Computed values

Within r2SCAN, indium(I) tetrafluoroborate [I-42m, tetragonal] is found to have a volume of 17 Å³ per atom. Measurements on InBF4 (Pnma) find a volume of 16.09 Å³/atom (diffraction). LaHBr2 [R3m] was studied in r²SCAN+D3(BJ), where its ΔH_f equals -2.0 eV per atom. Within r2SCAN, CsPdBr3 [C2/m, monoclinic] (+4.5% isotropic strain within the (100) plane) is found to have a strain energy of 4.542 meV/atom and an average in-plane stress (tensile positive) of 0.369 GPa. Li2Cu [I4/mmm, tetragonal] (at the lattice parameters of Ag2Cu) was studied in HSE06, where its calculated band gap equals 0.0 eV. Nb2CSb MAX phase was studied in MS1, where its ΔH_f equals -0.4 eV per atom. Within LDA (VWN), InGeTe2 [R-3m, rhombohedral] (uniaxially strained by -0.5% along [1-100]) is found to have a D(E) averaged from about 0.2 eV below to about 0.2 eV above E_F of 0.437 states/eV per atom and a mean magnitude of the group velocity on the Fermi surface of 7.188 10⁵ m/s. Sc3InO [Pm-3m, cubic] was studied in LDA, where its lowest q = 0 optical phonon frequency ν_opt (minus sign if imaginary) equals 156.8 cm-1. Within r2SCAN, CsKMgSe2 [I-4m2, tetragonal] is found to have an absorption edge at α = 10 μm⁻¹ of 3.175 eV, a reflectivity at 589 nm of 15.37 %, an index of refraction at 589 nm of 2.289, an optical extinction coefficient at a wavelength of 589 nm of 0.008, an index of refraction at 193 nm of 1.587 and an optical extinction coefficient at a wavelength of 193 nm of 1.313.